{"compound": "triclinic C30H15IN9", "space_group": "P1", "system": "at 3 GPa", "method": "rVV10", "total magnetic moment per atom [μB/atom]": 0.00}
{"compound": "trigonal IrSeF", "space_group": "P3m1", "method": "rev-vdW-DF2", "elastic stiffness c13 [GPa]": 33.16, "elastic stiffness c33 [GPa]": 47.15, "elastic stiffness c44 [GPa]": 22.34, "ν_H": 0.271}
{"compound": "tetragonal LiBaOH", "space_group": "P4/nmm", "method": "HLE16", "electron effective mass [m0]": 0.66}
{"compound": "α-cadmium indium selenide", "method": "PBEsol", "B_0 [GPa]": 33}
{"compound": "orthorhombic CuCo5", "space_group": "Cmmm", "system": "+2.25% biaxial strain parallel to (100)", "method": "MACE-MPA-0 (machine-learned potential)", "mean atomic volume [Å³ per atom]": 11.3}
{"compound": "cubic Cs2NaFeF6", "space_group": "Fm-3m", "method": "r2SCAN", "G_VRH [GPa]": 21.46, "VRH-averaged elastic modulus E [GPa]": 55.12, "elastic stiffness c11 [GPa]": 63.09, "elastic stiffness c12 [GPa]": 32.31, "elastic stiffness c44 [GPa]": 26.81, "largest on-site spin moment [μ_B]": 4.176}
{"compound": "monoclinic RbSc5Te8", "space_group": "C2/m", "system": "-2% uniaxial deformation along [100]", "method": "r2SCAN", "mean atomic volume [Å³ per atom]": 31.9}
{"compound": "NiAs-type TiTe", "space_group": "P63/mmc", "system": "at 3 GPa", "measured": "TiTe (P63/mmc) at ambient pressure: volume 20.34 Å³/atom (diffraction)", "method": "LDA", "mean atomic volume [Å³ per atom]": 19.5}
{"compound": "cubic caesium hexafluorosilicate", "space_group": "Fm-3m", "system": "-2% biaxial strain parallel to (111)", "method": "HSE06", "theoretical band gap E_g [eV]": 9.19}
{"compound": "Zr4FePdP2", "space_group": "Pm", "method": "PBEsol", "mean atomic volume [Å³ per atom]": 17.0}
{"compound": "NaSeO4", "space_group": "P-1", "method": "r2SCAN+rVV10", "remark": "doubtful: it includes the strain energy of another functional's geometry", "formation energy from the elements [eV per atom]": -1.04}
{"compound": "monoclinic Sc2AlNbO7", "space_group": "C2/m", "system": "C2/m ordering, 100% unlike pairs", "method": "HSE12", "theoretical band gap E_g [eV]": 5.83}
{"compound": "tetragonal Ta4CrMn3", "space_group": "P4/mmm", "method": "PBEsol", "ρ [g/cm³]": 13.96, "average distance from each atom to its closest neighbor [angstrom]": 2.625, "unit-cell parameter a [angstrom]": 3.033, "c-axis lattice parameter [angstrom]": 12.16, "mean Ta-site bond distance (CN = 8) [angstrom]": 2.629}
{"compound": "C6H10N2O4", "space_group": "Ibam", "system": "at 1.5 GPa", "method": "LDA", "theoretical smallest valence-to-conduction band gap at the same k-point [eV]": 1.480}
{"compound": "Ti4GaC3 MAX phase", "method": "PBEsol", "mean atomic volume [Å³ per atom]": 11.7}
{"compound": "L10-ordered FeAu", "method": "HSE06", "total magnetic moment per atom [μB/atom]": 1.62}
{"compound": "MgSc2Zr", "space_group": "P4/mmm", "method": "optB88-vdW", "mean density of states in a window of roughly ±0.2 eV centred on E_F [states/eV per atom]": 1.201, "mean Fermi velocity ⟨v_F⟩ [10⁵ m/s]": 2.176}
{"compound": "trigonal ScCsSe2O8", "space_group": "P-3m1", "system": "lattice fixed to that of ScTlSe2O8", "method": "PBEsol", "theoretical smallest valence-to-conduction band gap at the same k-point [eV]": 3.688}
{"compound": "trigonal In2Al4P5Sb", "space_group": "P3m1", "method": "M06-SX", "theoretical smallest valence-to-conduction band gap at the same k-point [eV]": 1.377}
{"compound": "hexagonal copper silver selenide", "space_group": "P63/mmc", "method": "SevenNet-l3i5 (machine-learned potential)", "formation energy from the elements [eV per atom]": -0.01}
{"compound": "trigonal BaTiAs2O8", "space_group": "P-3", "system": "+4.5% biaxial strain parallel to (0001)", "method": "ωB97X", "theoretical band gap E_g [eV]": 9.33}
{"compound": "Mg4RuCu3", "space_group": "P4/mmm", "method": "r2SCAN", "elastic stiffness c33 [GPa]": 127.7, "elastic stiffness c44 [GPa]": 72.31, "ν_H": 0.291, "polycrystalline longitudinal elastic wave velocity v_l [km/s]": 5.221, "isotropic aggregate V_S [km/s]": 2.836, "Debye temperature derived from elastic moduli [K]": 381.9}
{"compound": "cubic NbMo", "space_group": "Pm-3m", "method": "HSE06", "mean atomic volume [Å³ per atom]": 16.4}
{"compound": "rhombohedral NpNi2", "space_group": "R-3m", "method": "PBEsol", "unit-cell parameter a [angstrom]": 4.867, "c-axis lattice parameter [angstrom]": 12.12, "ρ [g/cm³]": 14.20, "average distance from each atom to its closest neighbor [angstrom]": 2.568}